Calculated properties

| formula | symmetry | system | theory | remark | result | measured |
|---|---|---|---|---|---|---|
| digallium trisulfide | No. 44 | - | r2SCAN meta-GGA | - | a-axis length 3.674 angstrom; b-axis lattice constant 11.13 angstrom; lattice parameter c 5.349 angstrom; density 3.579 g/cm3; mean distance to the closest neighbouring atom 2.249 angstrom | Ga2S3 (Cc): density = 3.7 g/cm³ |
| cadmium monosulfide | No. 136 | - | r²SCAN+D4 | - | static k value 8.4 | CdS (P63mc): static permittivity = 8.9 (300 K) |
| Cd4MnSe2Te3 | Imm2 | - | HISS | not the ground state | calculated E_gap 1.64 eV | - |
| ordered W0.5Mo0.5O2 | No. 160 | - | HSE06 hybrid DFT | - | calculated min. direct gap 2.008 eV | - |
| Mg2HgZn3O6 (magnesium mercury zinc oxide) | No. 156 | - | DFT (PBEsol) | - | incompressibility 125 GPa | - |
| MoSi2C3 | No. 186 | - | r²SCAN+SOC | - | calculated E_gap 0.00 eV | - |
| HfSn2S2Se4 | No. 156 | - | DFT-LDA | - | me* 0.40 m0 | - |
| Mg2Sc3AlO8 | R-3m | - | r2SCAN meta-GGA | - | calculated min. direct gap 4.806 eV | - |
| Ba-Ga compound Ba2Ga | No. 139 | - | PBEsol+D3+SOC | - | calculated E_gap 0.00 eV | - |
| MoAlC (molybdenum aluminum carbide) | No. 129 | - | PBEsol+DMFT | - | highest long-lived on-site d-electron moment in the paramagnetic (PM) phase 0.064 Bohr magnetons; maximum equal-time d-shell moment 1.728 Bohr magnetons; mass enhancement m*/m 1.065 | - |
| wurtzite InAs | P63mc | -1% uniaxial strain along [11-20] | DFT-LDA | - | lowest Γ-point phonon frequency excluding acoustic modes (imaginary reported as negative) 38.45 cm^-1 | - |
| tetradymite-type Sb2SeTe2 | - | - | rVV10 | - | average volume per atom 32.3 Å^3/atom | volume = 30.32 Å³/atom (302 K, diffraction) |
| SrRuZnH6 (strontium ruthenium zinc hydride) | No. 160 | - | r²SCAN+D3(BJ)+SOC | doubtful | me* 0.85 m0 | - |
| NiAs-type niobium(II) sulfide | No. 194 | +1% axial strain in the [1-100] direction | DFT-LDA | - | average volume per atom 15.0 Å^3/atom | unstrained NbS (P63/mmc): volume = 15.42 Å³/atom (diffraction) |
| RuPtO4 | Cmmm | -1.2% biaxial strain in the (001) plane | HSE06 hybrid DFT | doubtful: the run may have ended in a false, metastable or unconverged electronic or spin state | calculated E_gap 0.00 eV | - |
| WTiPd4 | P4/mmm | - | SOGGA | - | N(E) within ~0.2 eV of EF 0.820 states/eV per atom | - |
| Al3BN4 | P-43m | -0.5% biaxial strain in the (110) plane | DD-RSH-CAM | - | calculated E_gap 5.54 eV | - |
| Zr4RuCu | Cmmm | +1% biaxial strain in the (100) plane | MS0 | - | N(E) within ~0.2 eV of EF 0.618 states/eV per atom; strain energy per atom 2.003 meV/atom; average in-plane normal stress (+ tensile, − compressive) 1.987 GPa | - |
| beta1-trinickel silicide | - | -1% axial strain in the [110] direction | DFT (PBEsol) | without LO-TO splitting | highest-frequency Γ mode without LO–TO splitting 344 cm^-1 | - |
| LuSi2NbO8 | No. 119 | - | PET-OMAD-S (machine-learned potential) | - | Hill-averaged shear modulus GH 92.49 GPa; Young's modulus E in the Hill approximation 241.9 GPa; elastic modulus C11 375.0 GPa; elastic modulus C12 76.65 GPa; elastic modulus C13 138.6 GPa; elastic modulus C33 451.6 GPa | - |
| ordered Ga0.5Al0.5P0.5Sb0.5 | No. 115 | under an applied pressure of 4.5 GPa | r2SCAN meta-GGA | - | lowest Γ-point phonon frequency excluding acoustic modes (imaginary reported as negative) 53.59 cm^-1; κl,avg (300 K) 27.30 W/(m K); lattice contribution to the thermal conductivity normal to the c axis at 300 K 31.29 W/(m K); c-axis κ_lat at 300 K 19.31 W/(m K); κl,avg (300 K, no isotope scattering) 28.08 W/(m K) | - |
| Mg3InAlS6 | R3m | - | PET-OMat-S+D3(BJ) (machine-learned potential) | - | lowest Γ-point phonon frequency excluding acoustic modes (imaginary reported as negative) 27.32 cm^-1 | - |
| BaLuAgSe3 | Cmcm | - | r2SCAN meta-GGA | - | me* 0.60 m0 | - |
| ordered Si0.3Ge0.7 | No. 160 | -2% (0001) biaxial strain | PET-OMat-S (machine-learned potential) | - | strain energy per atom 9.622 meV/atom; average in-plane normal stress (+ tensile, − compressive) -3.492 GPa | - |
| Mg-Y-Pd compound MgYPd2 | No. 123 | - | DFT-LDA | - | average volume per atom 17.7 Å^3/atom | - |
| zinc blende cadmium(II) telluride | No. 216 | +0.8% axial strain in the [110] direction | DFT (PBEsol) | - | average volume per atom 34.3 Å^3/atom | unstrained CdTe (F-43m): volume = 34.01 Å³/atom (diffraction) |
| B1 titanium(IV) carbide | - | +1% axial strain in the [111] direction | r2SCAN meta-GGA | - | lowest Γ-point phonon frequency excluding acoustic modes (imaginary reported as negative) 502.4 cm^-1 | - |
| Mg2NaAlTe4 (magnesium sodium aluminum telluride) | No. 121 | with the lattice vectors of Mg2AgAlTe4 | r²SCAN+D3(BJ) | - | calculated min. direct gap 3.184 eV | - |
| MnCo2Ge (manganese cobalt germanide) | No. 225 | -3% (001) biaxial strain | r²SCAN+rVV10 | - | calculated E_gap 0.00 eV | unstrained MnCo2Ge (L21 Heusler, Fm-3m): band gap = 0 eV (metallic, no gap) |
| Cu4TiTe4 (copper titanium telluride) | No. 121 | +0.75% axial strain in the [110] direction | HISS+SOC | - | calculated E_gap 1.57 eV | - |
| ZrNbB4 (zirconium niobium boride) | No. 51 | SL with (m, n) = (2, 2) | DFT (PBEsol) | - | N(E) within ~0.4 eV of EF 0.259 states/eV per atom; Hill-averaged shear modulus GH 224.2 GPa; Young's modulus E in the Hill approximation 528.3 GPa; Poisson's ratio (Hill) 0.178; longitudinal sound speed in the polycrystalline material 9.331 km s⁻¹; isotropic aggregate VS 5.840 km s⁻¹ | - |
| Mg-Au-Pd compound MgAuPd2 | No. 123 | - | HSE06 hybrid DFT | - | Debye temperature from elastic wave velocities 275.3 K | - |